First-principles data

We ran HSE06@PBE on Cd₄Mg₂S₃Se₃ in P3m1 and found that its calculated direct band gap is 1.858 eV. We ran r²SCAN on CuBa₂HgO₄ in P4/mmm (remark: without LO-TO splitting) and found that its highest-frequency Γ mode without LO–TO splitting is 619 1/cm. We ran GGA-PBE on LaMn2Ge2 in I4/mmm and found that its a-axis lattice constant is 4.054 angstrom, its c-axis length is 11.14 angstrom, its density ρ is 7.149 g/cm^3 and its mean NN distance is 2.598 angstrom. When it is measured, a = 4.204, c = 10.996 Å. When Co₃Ti₃Ge₂Si in P6̄ is calculated with GGA-PBEsol, the a-axis lattice constant is 6.039 angstrom, the c-axis length is 3.731 angstrom, the density ρ is 6.959 g/cm^3 and the mean NN distance is 2.400 angstrom. We ran GGA-PBEsol on Na2VMoO4 in C2/m (+3% biaxial strain in the (010) plane) (remark: doubtful) and found that its V/N is 11 Å^3/atom. When Nb₂HfCN₂ in P3̄m1 is calculated with GGA-PBEsol, the V/N is 11 Å^3/atom. When Ni₃Pt₃FeCo in P4̄m2 is calculated with GGA-PBEsol, the electronic density of states near the Fermi level (within about 0.2 eV) is 1.208 states/eV per atom, the DOS spin polarization near EF is -67.96 % and the largest on-site spin moment is 3.020 Bohr magnetons. We ran GGA-PBE on Sr2H3I in P-3m1 (+2% uniaxial strain along [1-100]) and found that its V/N is 20 Å^3/atom. When Zr₂LaNaO₆ in Amm2 is calculated with MACE-MPA-0 (machine-learned potential), the E_form is -3.3 eV atom⁻¹. When GaInCu₂O₄ in C2/m (uniaxially strained by -2% along [001]) is calculated with GGA-PBEsol, the calculated band gap is 0.5 eV. When Al2AsSb in R3m (+1% biaxial strain in the (11-20) plane) is calculated with GGA-PBE, the a-axis lattice constant is 4.253 angstrom, the c-axis length is 20.95 angstrom, the density ρ is 3.835 g/cm^3, the mean NN distance is 2.553 angstrom, the minimum first-shell coordination distance d_min of Sb is 2.640 angstrom and the distance from Sb to its farthest first-shell neighbor is 2.704 angstrom. We ran r²SCAN on Ga₂InSc₂Y₂N₇ in Imm2 and found that its distance from In to its farthest first-shell neighbor is 2.383 angstrom. We ran MACE-MPA-0 (machine-learned potential) on Fe₂PtCo in P2/m and found that its lowest zone-center optical phonon frequency (negative if imaginary) is 55.87 1/cm. We ran GGA-PBE on Cu₄PtPdCo₂ in P4mm and found that its E_form is 0.0 eV atom⁻¹. We ran r²SCAN on Sn₈AuPd in C222 ((100) biaxial strain, ε = +3%) (remark: doubtful) and found that its electronic density of states near the Fermi level (within about 0.2 eV) is 0.394 states/eV per atom and its energy relative to the unstrained structure is 9.731 meV/atom. When HfTi3Si8 in C222 (+2% biaxial strain in the (001) plane) is calculated with GGA-PBEsol, the a-axis lattice constant is 8.450 angstrom, the unit-cell parameter b is 8.790 angstrom, the c-axis length is 4.796 angstrom, the density ρ is 5.098 g/cm^3, the mean NN distance is 2.574 angstrom and the minimum first-shell coordination distance d_min of Hf is 2.665 angstrom. When SnGeSe2 in P21/m is calculated with SCAN, the harmonic mean of the directional hole effective masses is 0.242 m₀. We ran HSE06@PBE on thallium chloride (TlCl) in Fm3̄m (+1.5% [110]/[001] shear strain) and found that its calculated direct band gap is 3.234 eV. Measurements on unstrained TlCl (Pm-3m) find a smallest direct gap of 3.42 eV. When Ni in Im-3m is calculated with GGA-PBEsol, the density ρ is 9.320 g/cm^3, the mean NN distance is 2.386 angstrom, the a-axis lattice constant is 2.755 angstrom and the Ni-site bond length averaged over the 8 nearest neighbours is 2.386 angstrom. In the lab, Ni (Fm-3m) shows a density of 8.8 g/cm³. In the lab, Ni (bcc, Im-3m) shows a = 2.82 Å (film, for GaAs(001), epitaxial on GaAs(001), grown at 170 K). We ran LDA on hafnium oxide (HfO₂) in P4₂/nmc (remark: doubtful: it includes the strain energy of another functional's geometry) and found that its E_form is -4.0 eV atom⁻¹. In experiments on HfO2 (P21/c), the formation enthalpy is -1145 kJ/mol (298 K, Barin thermochemical tables). When rock-salt zinc oxide in Fm3̄m is calculated with HSE06@PBE, the calculated band gap is 2.4 eV. In experiments on ZnO (phase not stated), the band gap is 3.2 eV (probably optical gap). We ran AM05 on GaBO2S in Ima2 (+3.6% shear strain between [010] and [001]) and found that its effective mass of electrons is 0.35 m₀. We ran r²SCAN on NbTiC₂ in P4/mmm and found that its V/N is 11 Å^3/atom. We ran HSE06@PBE on a sheet of Sn₂HfSSe₅ (uniaxial Δa/a0 = +0.5%, with a the shortest lattice vector) and found that its calculated band gap is 1.0 eV.